First-principles data

GGA-PBEsol predicts that cubic perovskite CsCdBr3 has an atomic volume of 33.0 Å³ per atom. In experiments on it, the volume is 30.28 Å³/atom (diffraction).